First-principles data

As measured, HfCo (Pm-3m) has a = 3.165 Å (primitive cubic, powder, mechanically alloyed).
Q: What does AM05 give for B2 HfCo in Pm-3m, #221?
A: The unit-cell edge length a is 3.104 Å.

When NbI5 (P-1) is measured, a = 7.591, b = 10.322, c = 6.977 Å (X-ray diffraction, on the paper's own axes).
Q: What does r²SCAN+D3 give for NbI5 in P-1, #2?
A: The unit-cell edge length a is 7.069 Å, the cell length b is 7.661 Å, the c-axis length is 10.400 Å, the angle between the b and c axes is 108.98 degrees, the lattice angle β is 90.99 degrees and the angle between the a and b axes is 116.23 degrees.

Measurements on ReB4 (P63/mmc) find a = 2.93, c = 10.815 Å (hexagonal, puckered boron layers linked by B2 dumbbells, 300 K, synchrotron powder XRD).
Q: What does rev-vdW-DF2 give for ReB4 in P63/mmc, #194?
A: The unit-cell edge length a is 2.930 Å and the c-axis length is 10.823 Å.

When KCuF3 (I4/mcm) is measured, a = 5.863, c = 7.847 Å (diffraction).
Q: What does B3LYP give for perovskite KCuF3 in I4/mcm, #140?
A: The unit-cell edge length a is 6.003 Å and the c-axis length is 7.879 Å.

Q: What does DFT-r2SCAN give for Pb3Bi(PO4)3 in Cc, #9?
A: The unit-cell edge length a is 10.427 Å, the cell length b is 14.722 Å, the c-axis length is 9.016 Å and the lattice angle β is 125.27 degrees.

Q: What does revTPSS give for SrGeO3 in Pm-3m, #221?
A: The unit-cell edge length a is 3.821 Å.

Experimentally, BaZn2As2 (Pnma) has a = 10.01, b = 4.246, c = 10.91 Å (diffraction, on the paper's own axes).
Task: estimate the vdW-DF-cx result for orthorhombic BaZn2As2.
Answer: unit-cell edge length a 9.887 Å, cell length b 4.225 Å and c-axis length 10.817 Å

In the lab, GdN (Fm-3m) shows a = 4.99 Å (NaCl type).
Task: estimate the DFT-PBEsol result for GdN in Fm-3m.
Answer: unit-cell edge length a 4.923 Å

Experimentally, Y3Ga5O12 (Ia-3d) has a = 12.277 Å (cubic).
Task: estimate the SCAN result for Y3Ga5O12 in Ia-3d.
Answer: unit-cell edge length a 12.277 Å

Measurements on Tb4GaSbS9 (Aea2) find a = 13.53, b = 13.85, c = 14.05 Å (293 K, diffraction, on the paper's own axes).
Q: What does r²SCAN+D4 give for Tb4GaSbS9 in Aea2, #41?
A: The unit-cell edge length a is 13.491 Å, the cell length b is 13.834 Å and the c-axis length is 14.068 Å.

When Na3WO4Cl (P4/nmm) is measured, a = 7.518, c = 5.36 Å (293 K, diffraction).
Task: estimate the B3LYP result for Na3WO4Cl in P4/nmm.
Answer: unit-cell edge length a 7.565 Å and c-axis length 5.389 Å

In the lab, Ca2Ge (Pnma) shows a = 7.734, b = 4.834, c = 9.069 Å (diffraction, on the paper's own axes).
Task: estimate the vdW-DF-cx result for orthorhombic Ca2Ge.
Answer: unit-cell edge length a 7.508 Å, cell length b 4.813 Å and c-axis length 8.952 Å